| compound | space group | system | method | remark | result | lab value |
|---|---|---|---|---|---|---|
| As4Te3 | R-3m | - | PBEsol | - | mass density 6.514 g cm⁻³; mean nearest-neighbour distance 2.776 Å; lattice constant a 3.989 Å; c-axis length 37.88 Å; mean first-shell distance at the As site 2.794 Å | - |
| Zn2CdS2Se | I-4m2 | pressurized to 1 GPa | r2SCAN | - | atomic volume 22 Å3/atom | - |
| magnesium platinum palladium germanide MgPtPdGe | Pmmm | - | PBEsol+DMFT | - | maximum long-time d-shell magnetic moment in the paramagnetic phase 0.011 Bohr magnetons; max. instantaneous d moment 0.633 Bohr magnetons; quasiparticle mass enhancement factor m*/mb 1.006 | - |
| zirconium zinc nitride Zr2ZnN | R-3m | - | vdW-DF-C09 | - | atomic volume 16 Å3/atom | - |
| YAlN2 | P3m1 | -1.5% biaxial strain in the (10-10) plane | PBEsol | - | atomic volume 14 Å3/atom | - |
| platinum boride PtB | P-3m1 | - | r2SCAN | - | atomic volume 12 Å3/atom | PtB (P63/mmc): volume 9.91 Å³/atom (diffraction) |
| zinc blende Si0.5Ge0.5 | - | pressurized to 1.5 GPa | Tersoff (force field) | - | atomic volume 21 Å3/atom | - |
| LaMgPd2Zn | I-4m2 | - | r2SCAN | - | ρλ figure of merit for c-axis transport 15.36 10⁻¹⁶ Ω m² | - |
| Ir-Sn-Pb compound Ir2SnPb3 | Pn-3m | +4.5% shear, axes [001] and [110] | r2SCAN | - | minimum optical phonon frequency ω_min at the Γ point (imaginary modes negative) 40.41 cm^-1 | - |
| LiO2Cl | Cmcm | - | PBEsol | doubtful | harmonic average of the effective mass of holes over crystal directions 5.136 m_e | - |
| ordered Sn0.125Ge0.125Si0.75 | Pmm2 | pressurized to 2 GPa | PBEsol | without LO-TO splitting | maximum zone-center phonon frequency (no LO-TO splitting) 490 cm^-1 | - |
| Sb2B3P4As | R3m | - | PET-MAD-S 1.6 (machine-learned potential) | - | E_form 0.1 eV/atom | - |
| Co2FeAl | Fm-3m | -2% biaxial strain in the (001) plane | r2SCAN+rVV10 | - | calculated energy band gap 0.0 eV | - |
| ordered Al0.5Ga0.5P0.5Sb0.5 | Cc | - | LDA | - | harmonic average of the effective mass of holes over crystal directions 0.200 m_e; Voigt–Reuss–Hill shear modulus 41.91 GPa; Young's modulus (Voigt–Reuss–Hill average) 105.0 GPa; highest zone-center phonon frequency of the computed cell 431.7 cm^-1; Poisson's ratio νH in the Hill approximation 0.253; calculated Vickers hardness (empirical relation) 6.328 GPa | - |
| zinc molybdenum oxide ZnMoO4 | P2_1/c | -0.5% (001) biaxial strain | PET-OMAD-S (machine-learned potential) | doubtful: the cell may not be fully relaxed | atomic volume 26 Å3/atom | unstrained ZnMoO4 (P-1): volume 14.27 Å³/atom (diffraction) |
| Ba2Zn2SiPb | P-6m2 | +0.75% shear strain between [1-100] and [11-20] | PET-OMat-S (machine-learned potential) | without LO-TO splitting | maximum zone-center phonon frequency (no LO-TO splitting) 203 cm^-1 | - |
| TlAsF6 | R-3 | +1.5% (11-20) biaxial strain | WC | - | calculated energy band gap 4.9 eV | - |
| NaBeP | P63/mmc | - | r2SCAN | - | κl,avg (300 K) 16.70 W m-1 K-1; 300 K lattice thermal conductivity (LTC) transverse to the c axis 22.26 W m-1 K-1; c-axis component of the lattice thermal conductivity tensor at 300 K 5.573 W m-1 K-1; mean phonon thermal conductivity κph at 300 K, excluding phonon-isotope scattering 16.70 W m-1 K-1 | - |
| strontium titanium oxide SrTiO3 | R-3 | +1.5% (10-10) biaxial strain | rigid-ion Morse (force field) | - | ΔE vs. the undeformed cell 4.115 meV/atom; mean in-plane normal stress in the tension-positive convention 3.146 GPa | - |
| ZnBa2SeO6 | Fm-3m | +1.2% (001) biaxial strain | r2SCAN+D3(BJ) | - | ΔE vs. the undeformed cell 1.152 meV/atom; mean in-plane normal stress in the tension-positive convention 1.157 GPa | - |
| calcium lead tin oxide Ca2PbSnO6 | P2_1/c | - | r2SCANh | - | calculated energy band gap 2.8 eV | - |
| Nb-Mo-Pt-Cu compound NbMo4Pt2Cu | P-4m2 | - | MACE-MPA-0 (machine-learned potential) | without LO-TO splitting | maximum zone-center phonon frequency (no LO-TO splitting) 252 cm^-1 | - |
| RbH2PO3S | Cm | fixed KH2PO3S cell | PBEsol+D3(BJ) | - | calculated Eg (direct) 4.739 eV | - |
| ruthenium copper phosphide RuCuP | F-43m | fixed RuPdP cell | BLYP | without LO-TO splitting | maximum zone-center phonon frequency (no LO-TO splitting) 276 cm^-1 | - |